- SnPb4Se5 (R-3m, rhombohedral), pressure: 3 GPa: r2SCAN V/N 27.6 Å^3/atom
- InPd7 (I4/mmm, tetragonal), -3% uniaxial deformation along [001]: r2SCAN V/N 15.4 Å^3/atom
- WFe5Si4 (P4/mmm, tetragonal): PET-OMat-S (machine-learned potential) V/N 11.0 Å^3/atom
- Gd6As2P3Te (C2/m): HSE06 V/N 25.2 Å^3/atom
- C13H11Br2N2Sb (Cm, monoclinic): r2SCAN (remark: doubtful: two programs disagree under PBEsol) V/N 13.1 Å^3/atom; vs experimental value: volume = 12.23 Å³/atom (120 K, diffraction)
- Ta2NaLiO6 (Amm2, orthorhombic): PBEsol V/N 12.3 Å^3/atom
- Ni2FeS4 (C2/m, monoclinic): SevenNet-l3i5 (machine-learned potential) V/N 13.9 Å^3/atom; vs experimental value: Ni2FeS4 (Fd-3m): volume = 15.14 Å³/atom (diffraction)
- Bi2MnBa3O9 (P-3m1, trigonal): CHGNet 0.3.0 (machine-learned potential) V/N 15.7 Å^3/atom
- Mg3RuAu2 (P4/mmm): PBEsol V/N 16.3 Å^3/atom
- ZrSiS4 (I41/amd, tetragonal), pressure: 1 GPa: MS-B86bl V/N 21.3 Å^3/atom
- Pb3BeS4 (P-43m, cubic): PBEsol V/N 28.1 Å^3/atom
- In2Cu4Ca3 (C2/m, monoclinic): r2SCAN V/N 21.7 Å^3/atom
- AgMnF6 (R-3, rhombohedral): r2SCAN V/N 12.5 Å^3/atom
- FeTa3 (Pm-3n, cubic): PET-OMat-S (machine-learned potential) V/N 16.4 Å^3/atom
- Al4GaAs2Sb3 (I-4m2, tetragonal), (001) biaxial strain, ε = -0.5%: r2SCAN V/N 26.6 Å^3/atom
- Ni2IrTiGe2 (P4mm, tetragonal): PET-OMat-S (machine-learned potential) V/N 13.8 Å^3/atom
- Zn2N (P42/mnm, tetragonal): PET-OMat-S (machine-learned potential) V/N 13.1 Å^3/atom
- Zn4CdMgTe6 (P3m1, trigonal): r2SCAN V/N 30.5 Å^3/atom
- Sc5Sb4S (I4/m): WC V/N 23.2 Å^3/atom
- Ta2Pt (I4/mcm): EAM (force field) V/N 17.8 Å^3/atom
- InCsI3 (R-3, rhombohedral), (0001) biaxial strain, ε = +0.75%: r2SCAN V/N 46.0 Å^3/atom
- Pt3Ni2 (P-1), spins ferromagnetic: HSE06 V/N 14.0 Å^3/atom
- Sc3La5Sb8 (R-3m, rhombohedral): PBEsol V/N 30.1 Å^3/atom
- Hf4SeS3Te4 (Cm): r²SCAN+D3(BJ) V/N 27.0 Å^3/atom